Computed values

Calculations on monoclinic BaPI in Cc, no. 9 with DFT-PBE yield a calculated direct band gap of 0.239 eV.
Calculations on stishovite (SiO2) in P42/mnm, no. 136 with revPBE yield a ΔEf of -2.40 eV/atom. When it is measured, the formation enthalpy is -874.4 kJ/mol (stishovite, 298 K).
Calculations on trigonal AlIn2N3 in P-3m1, no. 164 with DFT-PBE yield a lowest zone-centre optic mode frequency (negative when imaginary) of 108.5 cm^-1.
Calculations on tetragonal TlAuCs2I6 in P4/mmm, no. 123 (at 4 GPa) with DFT-PBE yield a cell volume per atom of 38.5 Å3/atom.
Calculations on VMoS5 in I4mm with DFT-PBE yield a unit-cell parameter a of 6.242 Å, a unit cell dimension c of 10.94 Å, a D_calc of 2.393 g/cm3, a mean nearest-neighbor separation of 2.214 Å, a shortest S–neighbor distance in the first coordination shell of 2.151 Å and a distance from S to its farthest first-shell neighbor of 2.304 Å.
With DFT-PBE, we obtain for Ga3PAs2 in P3m1 a Debye temperature from elastic constants of 353.7 K.
Calculations on monoclinic MnLi4TeO6 in C2, no. 5 with PBE+U yield a ΔEf of -2.11 eV/atom.
With r²SCAN+rVV10, we obtain for orthorhombic Mo3WSe8 in Pmm2, no. 25 (+0.75% biaxial strain in the (010) plane) a distance from W to its farthest first-shell neighbor of 2.539 Å.
With SCAN, we obtain for cubic VPbO3 in Pm-3m, no. 221 (remark: doubtful) a cell volume per atom of 11.5 Å3/atom. Experimentally, VPbO3 (P4mm) has a volume of 13.53 Å³/atom (300 K, diffraction).
With PBE+D3(BJ), we obtain for anti-Ruddlesden–Popper Bi2Ca4O (+1.5% uniaxial strain along [001]) a cell volume per atom of 26.5 Å3/atom.
Calculations on rhombohedral BaB2ZrO6 in R-3, no. 148 with DFT-PBEsol yield an electron effective mass of 1.31 m₀.
Calculations on rhombohedral AuPd in R-3m, no. 166 with DFT-PBE yield a mean carrier speed at the Fermi energy of 4.903 10⁵ m/s.
With r²SCAN+rVV10, we obtain for trigonal HgCdSSe in P3m1, no. 156 a cell volume per atom of 27.2 Å3/atom.
Calculations on monoclinic Mg2GeSiO6 in Cc, no. 9 with DFT-PBEsol yield a cell volume per atom of 10.5 Å3/atom.
With EAM (force field), we obtain for FeCoPtNi in Pmmm (-1% uniaxial strain along [010]) a ΔE vs. the undeformed cell of 0.229 meV per atom and a σ (uniaxial, tension positive) of -0.604 GPa.
Calculations on rhombohedral NiZrSi4 in R-3m, no. 166 with MACE-MPA-0 (machine-learned potential) yield a ΔEf of -0.38 eV/atom.
With DFT-PBE, we obtain for Tl2Ba2CuO6 in I4/mmm (remark: doubtful) a DOS near EF (about ±0.4 eV) of 0.123 states/eV per atom.
Calculations on rhombohedral SrBaF2I2 in R-3m, no. 166 with vdW-DF-C09 yield a cell volume per atom of 29.2 Å3/atom.
With DFT (LDA), we obtain for orthorhombic GeSn2C2 in Imm2, no. 44 (remark: doubtful: the average over energy may be far from the value at the Fermi level itself, and can even change the other way) a DOS near EF (about ±0.2 eV) of 0.306 states/eV per atom.
Calculations on tetragonal TiZrSr2O6 in P4/mmm, no. 123 with DFT-PBE yield a ΔEf of -3.20 eV/atom.
Calculations on triclinic W2Li2O7 in P-1, no. 2 with optB88-vdW (remark: doubtful) yield a directional harmonic mean hole mass ⟨1/mh*⟩⁻¹ of 4.700 m₀.
With DFT-PBEsol, we obtain for ZrSiC2 in P3m1 a D_calc of 4.519 g/cm3, a mean nearest-neighbor separation of 1.984 Å, a unit-cell parameter a of 3.309 Å, a unit cell dimension c of 22.22 Å and a mean Zr-site bond distance (CN = 4) of 2.134 Å.
With DFT-r2SCAN, we obtain for Sr2FeWO6 in P21/c a net magnetization of 0.00 μB per atom.
Calculations on monoclinic Al2Ga3P5 in Cm, no. 8 with WC yield a calculated direct band gap of 1.904 eV.
Calculations on monoclinic Ir6MoTi5 in Pm, no. 6 (-0.75% biaxial strain in the (010) plane) with PET-OMAD-S (machine-learned potential) yield a cell volume per atom of 14.5 Å3/atom.
Calculations on inverse perovskite SnSr3O with DFT-PBE yield a calculated bandgap energy of 0.00 eV.
Calculations on orthorhombic NbHfSi in Pnma, no. 62 with MACE-MPA-0 (machine-learned potential) (remark: without LO-TO splitting) yield a highest optical phonon frequency at Γ of 357 cm^-1.
Calculations on tetragonal TiSiO4 in I41md, no. 109 (at 4.5 GPa) with rigid-ion Morse (force field) yield a cell volume per atom of 9.3 Å3/atom.
With DFT-r2SCAN, we obtain for trigonal Nb2Pb4O9 in P-3m1, no. 164 (at 8 GPa) a unit-cell parameter a of 5.697 Å, a unit cell dimension c of 7.883 Å, a D_calc of 8.684 g/cm3, a mean nearest-neighbor separation of 2.094 Å, a shortest Nb–neighbor distance in the first coordination shell of 1.848 Å and a distance from Nb to its farthest first-shell neighbor of 1.848 Å.
With DFT-PBEsol, we obtain for monoclinic NiCo2PdSi8 in C2/m, no. 12 a DOS near EF (about ±0.4 eV) of 0.207 states/eV per atom.
Calculations on WTe2 in Pmn21 with MACE-MPA-0 (machine-learned potential) (remark: doubtful: it includes the strain energy of another functional's geometry) yield a ΔEf of -0.12 eV/atom. In the lab, it shows a formation enthalpy of -38 kJ/mol (single crystal, 298.15 K, fluorine combustion calorimetry).
With DFT-HSE06, we obtain for rhombohedral Cd5S2SeTe2 in R3m, no. 160 (-0.75% uniaxial strain along [0001]) a calculated direct band gap of 0.891 eV.